formula & symmetry & theory & calculated least direct gap [eV] & calculated band gap with spin-orbit coupling [eV] & experimental value \\
\hline
zeta-Nb$_{2}$O$_{5}$ & - & HSE06 & 4.22 & 4.07 & Nb2O5 (orthorhombic T-phase, Pbam): band gap 3.42 eV (powder, UV-vis spectroscopy); Nb2O5 (phase not stated): band gap 3.4 eV (approximate) \\
SrInI3 & Cmcm & HSE06 & 3.72 & 3.38 & - \\